compound  symmetry  system  method  remark  result  measured
CrZnSF5  P1  substitutional Hg on the Zn site (Hg_Zn) (4-fold site), 1-in-4 replacement  DFT-PBEsol  -  net spin moment of the cell 12 μB; largest spin moment on one atom 2.446 μB  -
cinnabar-type HgO  -  substitutional Co on the Hg site (Co_Hg), 1-in-12 replacement  DFT (LDA)  doubtful: the moment doesn't fit the electron count, so bands are partly filled on this k-mesh  calculated widest gap near the Fermi level 0.362 eV; calculated gap between filled and empty levels 0.000 eV  undoped HgO (Pnma): band gap = 1.9 eV (powder)